First-principles data

HSE06 hybrid DFT predicts that PdNi4Cu4(0 0 1) (No. 139) (3.5 Å thin film) has a largest local magnetic moment (spin contribution) of 1.003 Bohr magnetons. GGA-PBEsol predicts that the (101) surface of IrNiSn4 (P4/mmm) (3.6 Å film) has a calculated band gap of 0.0 eV. GGA-PBEsol predicts that ordered Cd0.8Hg0.2S0.8Se0.2(0 1 0) (No. 8) (8.3 Å thin film) has an electron affinity of 4.5 eV. GGA-PBEsol predicts that neutral antisite La on the Ba sublattice (8-fold site) in Ba3LaAu4 (No. 123) (32-atom host supercell, chemical potentials taken from the elemental phases) has a formation energy of -0.1 eV. GGA-PBEsol gives neutral antisite Cu on the U sublattice in UCu5 (No. 216) (periodic cell with 24 atoms) (remark: doubtful: the cells may be in different spin or electronic states, so their differences needn't come from the stated change) a total magnetization of the cell of 5.119 Bohr magnetons. HSE06+D3(BJ) gives Pt2PdSe6 (No. 162) a heat of formation of -0.4 eV atom⁻¹. r2SCAN+SOC gives neutral antisite Ta on the Zr sublattice in ZrTa2C3 (No. 15) (periodic cell with 36 atoms) a D(E) averaged from about 0.4 eV below to about 0.4 eV above EF of 0.280 states/eV per atom. rVV10 predicts that L12 Fe3Ni (Pm-3m) has a calculated band gap of 0.0 eV. HSE06 hybrid DFT gives SrPo(0 0 1) (No. 225) (10.1 Å thin film) a calculated band gap of 2.5 eV. r2SCAN meta-GGA predicts that a (110)-oriented film of Mg2Sc3Ni2 (around 11 Å in thickness, indices relative to the ordered structure's axes, outermost Mg exchanged for Li) has a magnetic moment of 0.1 μB per atom. HSE06 hybrid DFT predicts that pyrochlore Sc2Mn2O7 has an a of 9.552 angstrom. As measured, Sc2Mn2O7 (Fd-3m) has a = 9.586 Å. HSE06 hybrid DFT predicts that the neutral H interstitial in ordered AlP0.4Sb0.6 (No. 44) (periodic cell with 30 atoms) has a calculated max. energy gap near EF of 0.703 eV and a calculated energy of the lowest unoccupied state relative to the highest occupied state of 0.000 eV. r2SCAN meta-GGA gives MnFe3Co10 (No. 6) (remark: doubtful) a heat of formation of 0.0 eV atom⁻¹. r2SCAN+rVV10 gives CsScS2(11-20) (No. 194) (7.7 Å thin film) a surface energy γ of 0.5 J m⁻². HSE06 hybrid DFT gives scheelite GdNbO4(1 0 1) (9.4 Å thin film) an electron affinity of 1.2 eV. rev-vdW-DF2 predicts that a 2D form of AgSeO3 (No. 2) (layer count 1) has an average distance from each atom to its closest neighbor of 1.826 angstrom, a vertical distance between the top and bottom atoms of 5.855 angstrom, an a of 3.741 angstrom and a lattice constant b of 5.634 angstrom. PET-OMAD-S (machine-learned potential) gives the neutral Pt vacancy (next to 4 Mo and 8 Pt) in MgMoPt6 (No. 123) (32-atom host supercell, chemical potentials taken from the elemental phases) a formation energy of 1.9 eV. optPBE-vdW predicts that a Ni dopant on a Nb site in 2H-NbS2 (No. 194) (1/8 substitution) (remark: doubtful: the cells may differ in a second way, such as a distortion that only some of them made, so their differences needn't come from the stated change) has a D(E) averaged from about 0.4 eV below to about 0.4 eV above EF of 0.570 states/eV per atom. r2SCAN meta-GGA predicts that F substituting for Cl (1-fold site) in Rb2PdHg2Cl8 (C2/m) (1 in 16) has a calculated max. energy gap near EF of 2.006 eV and a calculated energy of the lowest unoccupied state relative to the highest occupied state of 2.006 eV. GGA-PBEsol gives BaZn2Al(11-20) (No. 166) (4.4 Å thin film) a calculated band gap of 0.0 eV. HSE06 hybrid DFT gives ordered Sc0.25In0.5Al0.25N(1 0 0) (No. 82) (9.6 Å thin film) an electron affinity of 4.9 eV. r2SCAN+D3(BJ) predicts that bismoclite (BiOCl) has a hole effective mass mh* harmonically averaged over directions of 1.047 m0. SevenNet-0 (machine-learned potential) gives ZrAuCuNi3 (No. 160) a heat of formation of -0.4 eV atom⁻¹. SevenNet-0 (machine-learned potential) gives MnFe6PtNi2 (P4mm) a heat of formation of 0.0 eV atom⁻¹.